How well do first-principles methods describe LuRuGe (Pnma)?

Volume
- calculated, DFT (r2SCAN): 17.8 Å³/atom
- calculated, r²SCAN+rVV10: 17.61 Å³/atom
- calculated, DFT-PBE: 18.16 Å³/atom
- experiment: 17.81 Å³/atom (diffraction)